Simulation summary

formula	symmetry	method	remark	result	experimental value
PbY2Te4	No. 10	hybrid DFT (HSE06)	-	calculated least direct gap 1.74 eV	-
MgB2C2	No. 58	hybrid DFT (HSE06)	-	calculated least direct gap 2.61 eV	-
MnIrO4	No. 109	hybrid DFT (HSE06)	-	calculated least direct gap 1.56 eV	-
LaO(O2)	No. 63	r²SCANh	-	calculated least direct gap 1.42 eV; calculated band gap with spin-orbit coupling 1.36 eV; density 5.79 g/cm³; energy above competing phases 96 meV/atom	-
BaAl2Se2S2	No. 66	hybrid DFT (HSE06)	-	calculated least direct gap 4.33 eV	-
ordered Mg0.25Cd0.25Zn0.5Te	No. 121	DFT (r2SCAN)	-	calculated least direct gap 1.79 eV	-
rock-salt NiO	-	hybrid DFT (HSE06)	-	calculated least direct gap 4.99 eV; density 6.82 g/cm³; energy above competing phases -133 meV/atom	density = 6.67 g/cm³ (slightly nickel-deficient); NiO (R-3m): band gap = 4.0 eV (powder, O K-edge x-ray emission and absorption)
La3ScO6	R-3	hybrid DFT (HSE06)	-	calculated least direct gap 5.67 eV	-
CdSiN2	I-42d	hybrid DFT (HSE06)	-	calculated least direct gap 3.59 eV	-
InGa2N3	No. 36	hybrid DFT (HSE06)	-	calculated least direct gap 2.16 eV; calculated band gap with spin-orbit coupling 2.16 eV	-
spinel Ho2CdS4	-	r²SCAN+rVV10	4f levels left out	calculated least direct gap 1.52 eV	-
BaZnF4	No. 36	hybrid DFT (HSE06)	-	calculated least direct gap 7.11 eV	-
MnVO4	Imma	hybrid DFT (HSE06)	-	calculated least direct gap 3.42 eV; density 4.40 g/cm³; energy above competing phases 9 meV/atom	-
cubic pyrochlore Sc2Ge2O7	-	PBE0	-	calculated least direct gap 6.50 eV; density 5.23 g/cm³; energy above competing phases 19 meV/atom	-
dolomite-type BaSn(BO3)2	-	hybrid DFT (HSE06)	-	calculated least direct gap 6.00 eV	-
BaTb2O4	No. 62	hybrid DFT (HSE06)	4f levels left out	calculated least direct gap 4.73 eV	-